crystal & symmetry & case & theory & remark & highest-frequency Γ mode without LO–TO splitting [cm⁻¹] & experimental value \\
\hline
Cd$_{2}$SnSe$_{2}$Te & P3m1, No. 156 & - & PET-OMat-S (machine-learned potential) & without LO-TO splitting & 146 & - \\
h-scandium nitride & - & - & DFT (PBEsol) & without LO-TO splitting & 502 & ScN (Fm-3m): highest zone-centre phonon 340.7 cm⁻¹ (film, spectroscopic ellipsometry) \\
NbAs & I41md & - & DFT (PBE) & without LO-TO splitting & 258 & highest zone-centre phonon 268 cm⁻¹ (at room temperature, by Raman spectroscopy, on a single crystal) \\
Ga$_{2}$PAs & P3m1, No. 156 & (0001) in-plane biaxial strain of +2.4% & MACE-MPA-0+D3(BJ) (machine-learned potential) & without LO-TO splitting & 329 & - \\
calcium fluoride & Fm$\bar{3}$m, No. 225 & (001) in-plane biaxial strain of +1% & SevenNet-0+D3(BJ) (machine-learned potential) & without LO-TO splitting & 305 & unstrained CaF2 (fluorite, Fm-3m): highest zone-centre phonon 320 cm⁻¹ (Raman spectroscopy) \\
Mg$_{2}$SSe & P$\bar{4}$m2, No. 115 & - & PET-OMAD-S (machine-learned potential) & without LO-TO splitting & 317 & - \\
Pb$_{2}$ZrHfO$_{6}$ & Fm$\bar{3}$m, No. 225 & - & MACE-MPA-0 (machine-learned potential) & without LO-TO splitting & 800 & - \\
yttrium oxide & P$\bar{3}$m1, No. 164 & using the La$_{2}$O$_{3}$ cell parameters & PBE+D3(BJ)-ATM & without LO-TO splitting & 412 & unstrained Y2O3 (Ia-3): highest zone-centre phonon 592 cm⁻¹ (powder, Raman) \\